* ordered Ga<sub>0.25</sub>Al<sub>0.75</sub>As (space group Pmm2): HSE volume per atom 22.9 Å3/atom
* LaCuS<sub>2</sub> (space group P3m1): GGA-PBEsol volume per atom 21.8 Å3/atom; vs lab value: LaCuS2 (P21/c): volume = 20.86 Å³/atom (diffraction)
* SrCu<sub>5</sub> (space group F-43m), on the lattice of SrAu5: r²SCAN average DOS within approximately ±0.2 eV of the Fermi level 0.474 states/eV per atom
* GaVO<sub>4</sub> (space group I-4): GGA-PBEsol (remark: doubtful: two programs disagree under PBEsol) volume per atom 20.4 Å3/atom
* ilmenite-type CoMnO<sub>3</sub>: GGA-PBEsol average DOS within approximately ±0.2 eV of the Fermi level 0.578 states/eV per atom, max. atomic spin moment m<sub>s</sub> 2.347 μB
* CuBC<sub>4</sub>N<sub>4</sub> (space group P-43m): r2SCAN+D4 (remark: without LO-TO splitting) top zone-centre optical mode 2320 cm⁻¹
* CdGeO3 ilmenite (space group R-3): r2SCAN+D3(BJ)-ATM lowest optical phonon frequency at Γ (imaginary shown as negative) 115.2 cm⁻¹, average electronic part of the relative permittivity 4.181, long-wavelength index of refraction (isotropic average) 2.045, Δn (n<sub>e</sub> − n<sub>o</sub>) 0.007
* ordered Hg<sub>0.75</sub>Zn<sub>0.25</sub>Se (space group R3m): PET-OMat-S (machine-learned potential) formation energy from the elements -0.30 eV atom⁻¹
* BiSb<sub>3</sub>Si<sub>2</sub>O<sub>10</sub> (space group P1): HSE calculated bandgap 3.75 eV
* Hf2NbSi (space group P4/mmm): rSCAN formation energy from the elements -0.37 eV atom⁻¹
* ordered TiGe<sub>0.5</sub>Si<sub>1.5</sub> (space group C2): r²SCAN calculated bandgap 0.00 eV
* In<sub>2</sub>P<sub>2</sub>S<sub>2</sub>Te<sub>5</sub>Se (space group P1): HSE calculated bandgap 1.43 eV
* CaLiAuAl (space group Cmc2<sub>1</sub>): PET-OMat-S (machine-learned potential) formation energy from the elements -0.55 eV atom⁻¹
* Pt<sub>4</sub>Zn<sub>3</sub>Al (space group I4/mmm): HSE stiffness matrix element C33 262.7 GPa, stiffness matrix element C44 80.16 GPa, polycrystalline Poisson's ratio ν (Hill average) 0.313, polycrystalline longitudinal sound velocity 4.537 km s⁻¹, polycrystalline transverse sound velocity 2.369 km s⁻¹, Debye temperature (elastic) 325.4 K
* VNb<sub>5</sub>N<sub>3</sub> (space group Cm): PET-OMat-S (machine-learned potential) lowest optical phonon frequency at Γ (imaginary shown as negative) 133.9 cm⁻¹
* CsLiMnTe<sub>2</sub> (space group I-4m2): GGA-PBEsol (remark: not the ground state) volume per atom 31.0 Å3/atom